DFT results

formula, symmetry, case, method, remark, result, expt.
Hf2N2S, P6_3/mmc, -, revPBE, -, average volume per atom 14.6 Å^3/atom, -
ordered W0.5Mo0.5Se2, P-6m2, -1.2% (0001) biaxial strain, HSE06 hybrid DFT, -, theoretical min. direct gap 2.029 eV, "unstrained W0.5Mo0.5Se2 (alloy, P63/mmc): smallest direct gap = 1.6 eV (80 K, reflectance)"
Hg6SSe2Te3, P3m1, -, r2SCAN meta-GGA, -, lattice parameter a 4.488 angstrom; unit cell dimension c 21.99 angstrom; D_calc 7.691 g/cm3; avg. NN distance rNN 2.708 angstrom, -
Ge2SbGaTe5, P3m1, +0.8% (0001) biaxial strain, rev-vdW-DF2, -, theoretical VBM–CBM gap 0.00 eV, -
InAu2Sb, P-6m2, -, SevenNet-0 (machine-learned potential), -, elastic modulus C11 65.63 GPa; elastic modulus C12 65.04 GPa; elastic modulus C13 61.11 GPa; elastic modulus C33 90.81 GPa; elastic modulus C44 7.01 GPa, -
Ca2CuO2Br2, -, "2D form, isotropic in-plane strain of +1.6%", DFT-LDA, -, average DOS within approximately ±0.2 eV of the Fermi level 0.145 states/eV per atom; strain energy 6.477 meV per atom; mean in-plane 2D stress (positive = tensile) 2.945 N/m, -
YInN2, R-3m, on the lattice of ScInN2, LAK, -, theoretical VBM–CBM gap 1.69 eV, -
dititanium nitride, R-3m, -, DFT (PBE), without LO-TO splitting, highest-frequency Γ mode without LO–TO splitting 606 cm-1, -
BaNCTeCl, P2_1/m, +2.4% (100) biaxial strain, PW91, -, mh* (harmonic average over directions) 1.762 m₀, -
KYSn2O6, Amm2, under 5 GPa, r2SCAN meta-GGA, -, d_max from Y to its first coordination shell 2.428 angstrom; relative volume change -3.120 %, -
ZrTi5N6, C2/m, [100] axis strained uniaxially by +1%, DFT (PBEsol), -, d_max from N to its first coordination shell 2.204 angstrom; mean ε_trans -0.251 %, -
ordered Mg0.5Zn0.5CrO4, P2, -, DFT (PBE), -, D_calc 4.293 g/cm3; avg. NN distance rNN 1.768 angstrom; lattice parameter a 4.632 angstrom; cell parameter along the b axis 5.678 angstrom; unit cell dimension c 4.731 angstrom; lattice parameter β (conventional cell) 90.68 degrees, -
rutile MoO2, P42/mnm, "at 5 GPa, started as rutile", DFT (PBE), -, lattice parameter a 4.629 angstrom; unit cell dimension c 3.184 angstrom; D_calc 6.228 g/cm3; avg. NN distance rNN 1.996 angstrom; closest interatomic contact involving molybdenum 1.996 angstrom, "MoO2 (P42/mnm) at ambient pressure: a = 4.847, c = 2.814 Å (diffraction); MoO2 (monoclinic, P21/c) at ambient pressure: density = 6.34 g/cm³"
γ′-trinickel aluminide, Pm-3m, under 8 GPa, r2SCAN meta-GGA, -, magnetization M 0.22 μB per atom, Ni3Al (Pm-3m) at ambient pressure: saturation moment per atom = 0.0563 μB (magnetization measurement)
BaLuNi2O5, P4/mmm, -, PBE+U, -, largest on-site spin moment 1.610 μB, -
Ti3Nb2C2N3, R3m, +2.25% (0001) biaxial strain, DFT (PBE), -, lattice parameter a 3.139 angstrom; unit cell dimension c 37.26 angstrom; D_calc 6.197 g/cm3; avg. NN distance rNN 2.188 angstrom; smallest first-neighbour distance of carbon 2.174 angstrom; d_max from C to its first coordination shell 2.204 angstrom, -
Ga5AlN6, P31m, -0.75% (0001) biaxial strain, GFN1-xTB (tight binding), -, strain energy 0.966 meV per atom; average in-plane stress (tensile positive) -1.633 GPa, -
PtGe4, Ccce, -, r2SCAN meta-GGA, -, average DOS within approximately ±0.2 eV of the Fermi level 0.184 states/eV per atom, -
CrMoN2, Cm, -, SevenNet-l3i5 (machine-learned potential), without LO-TO splitting, highest-frequency Γ mode without LO–TO splitting 699 cm-1, -
rock-salt silver monobromide, -, +0.5% (111) biaxial strain, WC, -, effective mass of electrons 0.18 m₀, unstrained AgBr (Fm-3m): electron mass = 0.29 m_e
PtSn4, Ccce, +3% uniaxial strain along [001], DFT (PBEsol), -, average volume per atom 23.8 Å^3/atom, unstrained PtSn4 (Ccce): volume = 23.39 Å³/atom (diffraction)
SnSi4C5, I-4m2, -1.5% biaxial strain in the (001) plane, DFT-LDA, -, theoretical VBM–CBM gap 0.96 eV, -
ordered Hf0.25Zr0.25Ti0.5Se2, Pm, -, DFT (PBE), -, formation energy -1.11 eV atom⁻¹, -
Fe3Co2Mn, P4/mmm, -, DFT-LDA, -, average DOS within approximately ±0.2 eV of the Fermi level 1.036 states/eV per atom; degree of spin polarisation around EF 7.52 %; largest on-site spin moment 2.690 μB, -